* PdNi₂ (P3̄m1, #164): r2SCAN theoretical band gap 0.00 eV
* CaCdSi2O6 (P4/mmm), 2 + 2 superlattice: HSE06 theoretical band gap 3.42 eV
* RbLaS2 (R-3m): SCAN0 (remark: doubtful) theoretical band gap 4.42 eV; vs measured: RbLaS2 (R-3m): band gap 3.84 eV (doped, band edge in photoluminescence excitation)
* AgIn₃As₂Se₂ (P4̄m2, #115): r2SCAN+rVV10 theoretical band gap 0.00 eV
* CsAlBiH (P3m1, #156): TPSS theoretical band gap 0.65 eV
* orthorhombic KNbO₃: r2SCAN theoretical band gap 2.47 eV
* body-centered cubic Au: HSE06 theoretical band gap 0.00 eV; vs measured: Au (phase not stated): band gap 0 eV (a metal, no gap)
* TiVMo2Se4Te4 (P3m1), 1 + 1 superlattice: HSE06 theoretical band gap 0.00 eV